formula & symmetry & system & lab value & method & remark & maximum local spin moment [Bohr magnetons] \\
\hline
Co2PtNi3Al6 & P2/m & (100) surface, 6.1 Å film & - & r2SCAN meta-GGA & - & 1.244 \\
Sr4IrRuO8 & Cmmm & - & - & r2SCAN meta-GGA & doubtful: differences from other cells or methods may come from unequal k-meshes, smearings or other settings & 1.363 \\
trigonal Ga$_2$MnTa$_3$C$_2$ & P3m1, no. 156 & - & - & DFT (PBEsol) & - & 1.084 \\
monoclinic ZnCuP$_2$O$_7$ & C2, no. 5 & F-for-O substitution (site 1 of 4), 1 in 28 & - & r²SCAN+rVV10 & doubtful: the cell's symmetry or starting geometry may have kept it from a lower structure & 0.600 \\
hexagonal Mo$_3$Ni$_2$O$_8$ & P6$_3$mc, no. 186 & Nb-for-Mo substitution, 1 in 6 & - & PBE0-1/3 & - & 1.790 \\
tetragonal CrNa$_2$KO$_4$(100) & I-42m, no. 121 & 8.6 Å film & - & r2SCAN meta-GGA & - & 0.898 \\
cubic NpO & Fm-3m, no. 225 & - & - & HSE06 hybrid DFT & - & 2.894 \\
UO2Br & Cmcm & - & - & TASK & - & 1.177 \\
Ba3MnSb2O6 & P-3m1 & (10-10) surface, 10.0 Å film & - & HSE06 hybrid DFT & - & 4.090 \\
rhombohedral IrCa$_4$O$_6$ & R-3c, no. 167 & - & ordered moment 0.42 μB (for Ir, taking the moments' arrangement from a calculation, at 4 K, by neutron diffraction, on a powder) & rMS-RPBEl & - & 0.598 \\
perovskite TiMnO$_3$(100) & - & 10.6 Å film & - & DFT (PBEsol) & not the ground state & 3.838 \\
orthorhombic V$_2$WTaSe$_8$ & Imm2, no. 44 & - & - & HSEsol & - & 1.258 \\
Cs2KTiF6 & Fm-3m & - & - & HSE06 hybrid DFT & - & 0.786 \\
Ca2LaFe3O9 & P-3m1 & - & - & HSE06 hybrid DFT & - & 3.862 \\
tetragonal In$_2$FeSe$_4$ & I-42m, no. 121 & - & - & HSE12s & - & 3.652 \\
monoclinic ZrFeBr$_6$ & C2/m, no. 12 & - & - & r²SCAN+rVV10 & - & 3.580 \\